Crystal & Space group & System & Theory & Remark & Result & measured \\
\hline
ZrAu$_{6}$Al intermetallic & No. 123 & - & HSE06 & - & computed band gap 0.00 eV & - \\
Ti$_{5}$Cr intermetallic & No. 123 & - & PBEsol & - & E$_{f}$ 0.06 eV atom⁻¹ & - \\
zinc lead tin sulfide Zn$_{2}$PbSnS$_{4}$ & No. 10 & - & PBEsol & - & E$_{f}$ -0.49 eV atom⁻¹ & - \\
Al$_{3}$In$_{4}$As$_{2}$Sb$_{5}$ & No. 160 & +3% uniaxial strain along [0001] & BEEF-vdW & - & computed band gap 0.00 eV & - \\
ramsdellite TiO2 & Pnma & +2.4% biaxial strain in the (100) plane & PBEsol & - & mean atomic volume 11.6 Å^3/atom & unstrained TiO2 (Pnma): volume 11.43 Å³/atom (diffraction) \\
LaNi2Ga & P63/mmc & - & HSE06 & - & mean atomic volume 18.1 Å^3/atom & - \\
lanthanum yttrium tin nitride La$_{2}$YSnN & No. 123 & - & r2SCAN & - & E$_{f}$ -1.14 eV atom⁻¹ & - \\
NbTiCN & No. 119 & - & PBEsol & - & K$_{0}$ 308 GPa & - \\
potassium scandium telluride KScTe$_{2}$ & No. 160 & - & PET-OMat-S (machine-learned potential) & - & mean atomic volume 33.2 Å^3/atom & - \\
Ba2Cu2HfSe5 & C2/m & - & r2SCAN & - & E$_{f}$ -1.50 eV atom⁻¹ & - \\
ZnBeAsH & P3m1 & - & HSE06 & - & mean atomic volume 12.9 Å^3/atom & - \\
Cu2CdSiSTe2Se & Cm & +2.4% shear strain between [100] and [010] & HSE06 & - & ⟨d$_{NN}$⟩ 2.373 angstrom; smallest first-neighbour distance of cadmium 2.659 angstrom; d$_{max}$ from Cd to its first coordination shell 2.788 angstrom & - \\
sodium gold iodide Na$_{3}$AuI$_{2}$ & No. 139 & - & LDA & - & E$_{f}$ -0.97 eV atom⁻¹ & - \\
Ti$_{2}$NbCo$_{6}$Ga$_{3}$ intermetallic & No. 71 & - & MACE-MPA-0 (machine-learned potential) & - & E$_{f}$ -0.46 eV atom⁻¹ & - \\
Al$_{2}$In$_{3}$P$_{3}$As$_{2}$ & No. 44 & +1% biaxial strain in the (001) plane & PBEsol & - & strain energy 1.401 meV atom⁻¹; mean in-plane stress (negative in compression) 0.916 GPa & - \\
beta-HgS & F-43m & - & r²SCAN+D3(BJ) & - & mean atomic volume 25.8 Å^3/atom & volume 25.05 Å³/atom (diffraction) \\
TiCs$_{2}$F$_{4}$Cl$_{2}$ & No. 12 & at 2 GPa & HISS & - & lowest zone-center optical phonon frequency (negative if imaginary) 37.62 1/cm & - \\
hafnium molybdenum germanide HfMoGe$_{4}$ & No. 12 & - & HSE06 & - & mean density of states in a window of roughly ±0.2 eV centred on E$_{F}$ 0.252 states/eV per atom & - \\
sodium lithium rhodium hydride Na$_{2}$LiRhH$_{6}$ & No. 164 & - & OFR2 & - & mean atomic volume 11.3 Å^3/atom & - \\
CuLiAuPSe$_{4}$ & No. 82 & - & r2SCAN & - & mean atomic volume 22.2 Å^3/atom & - \\
tantalum oxide Ta$_{2}$O$_{5}$ & No. 65 & +3.6% biaxial strain in the (100) plane, other dimensions held & r²SCAN+rVV10 & - & strain energy 62.30 meV atom⁻¹; mean in-plane stress (negative in compression) 18.50 GPa & - \\
CuBa$_{2}$O$_{2}$F & No. 166 & +1% biaxial strain in the (0001) plane & SevenNet-l3i5 (machine-learned potential) & - & strain energy 0.810 meV atom⁻¹; mean in-plane stress (negative in compression) 0.558 GPa & - \\
NbTi$_{2}$Ge$_{2}$Si$_{4}$ & No. 21 & - & r2SCAN & - & E$_{f}$ -0.46 eV atom⁻¹ & - \\
hexagonal MoP & - & +1.6% uniaxial strain along [1-100] & PBEsol & without LO-TO splitting & maximum zone-center phonon frequency (no LO-TO splitting) 409 1/cm & unstrained MoP (P-6m2): highest zone-centre phonon 409 cm⁻¹ (single crystal, Raman at room temperature) \\